Computed values

Crystal & Space group & System & measured & Theory & Remark & Theoretical Eg (direct) [eV] \\
\hline
Sc4In3N7 & R3m & - & - & PBEsol & - & 1.329 \\
ZrSn2Si3O12 & P1 & in the unit cell of ZrTi2Si3O12 & - & HSE03 & - & 4.487 \\
ordered AgTa0.5Nb0.5O3 & R3 & in the unit cell of Na2TaNbO6 & - & PBE & - & 1.954 \\
In2GaP2As & P3m1 & - & - & PBE0 & - & 1.568 \\
ordered In0.75Al0.25P0.5As0.5 & Cm & - & - & GW (G0W0 from PBE) & - & 1.263 \\
zinc sulfate & F-43m & - & - & HSE06@PBE & - & 6.204 \\
SrPbBr4 & P4/nmm & at 4 GPa & - & HSE06 & - & 3.409 \\
Cu2O & Pn-3m & -1.5% biaxial strain in the (001) plane & unstrained Cu2O (Pn-3m): band gap = 2.17 eV (0 K) & GW (G0W0 from PBE) & - & 0.998 \\
ordered Sc0.25Ga0.25Al0.5N & Cm & -4.5% uniaxial deformation along [010], cell otherwise fixed & - & PBEsol & - & 3.463 \\
ordered W0.25Mo0.75Se0.25Te1.75 & P3m1 & biaxially strained by -1.5% in the (0001) plane & - & r2SCAN+rVV10 & - & 0.987 \\
Ge2In2O5 & P-3m1 & - & - & rev-vdW-DF2 & - & 0.430 \\
PbSn3O4 & - & isolated sheet, uniaxial strain of +2.4% parallel to the shortest primitive vector & - & HSE06@PBE & - & 3.544 \\
tricalcium tungstate & R-3 & biaxially strained by -1% in the (0001) plane & - & r2SCAN+rVV10 & - & 3.687 \\
hafnium silicate & Ima2 & P = 3 GPa & - & HSE06 & - & 6.040 \\
magnesite (MgCO3) & R-3c & - & - & PBEsol & - & 5.657 \\
ordered Sn0.5Si0.5O2 & P21 & - & - & HSE06@PBE & - & 4.361 \\
cubic perovskite cesium lead bromide & - & P = 3 GPa & - & HSE06+D3(BJ) & - & 1.469 \\
alpha-quartz germanium dioxide & - & - & band gap = 6.6 eV (hexagonal, quartz type) & GW (G0W0 from PBE) & - & 5.784 \\
anatase-type SnO2 & I41/amd & +2% uniaxial strain along [001] & unstrained SnO2 (rutile, P42/mnm): band gap = 3.7 eV & GW (G0W0 from PBE) & - & 3.702 \\
hexagonal-diamond germanium & P63/mmc & biaxially strained by +0.75% in the (0001) plane & - & HSE06 & - & 0.240 \\
KLiNb2O6 & R32 & - & - & PBE & - & 1.990 \\
In2B2N3P & Cm & - & - & RPBE & doubtful: the gap is so narrow that the bands may be crossed or inverted & 0.114 \\
ordered Sn0.25Si0.75 & P-4m2 & - & - & GW (G0W0 from LDA) & - & 0.870 \\
Pb2ZrSnO6 & I4/m & - & - & LDA (VWN) & - & 2.373 \\
hexagonal zinc telluride & P63mc & - & ZnTe (P63mc): band gap = 2.3 eV (nanostructure, micro-photoluminescence of single nanowires at room temperature) & LDA & - & 1.367 \\
ordered Ga0.5Al0.5As0.5Sb0.5 & P3m1 & -1.6% [0001] uniaxial strain & - & LDA & - & 0.301 \\
BiSbSeTe2 & Cm & biaxially strained by +4.5% in the (001) plane & - & r2SCAN+rVV10 & - & 0.476 \\
ordered AlTe0.25Se0.5S0.25 & - & isolated sheet & - & HSE06@PBE & - & 2.259 \\
KBiHf2O6 & Amm2 & biaxially strained by +1.6% in the (001) plane & - & MS2 & - & 3.824 \\
Sn3S4Se2 & P-3m1 & biaxially strained by +0.75% in the (0001) plane & - & PBE+D3(BJ) & - & 1.128 \\
kappa-alumina & - & +4.5% shear deformation between [001] and [010] & unstrained Al2O3 (α, R-3c): band gap = 8.7 eV (single crystal) & optB88-vdW & - & 4.916 \\
InGaAl2N4 & P3m1 & - & - & GW (G0W0 from PBE) & - & 1.995 \\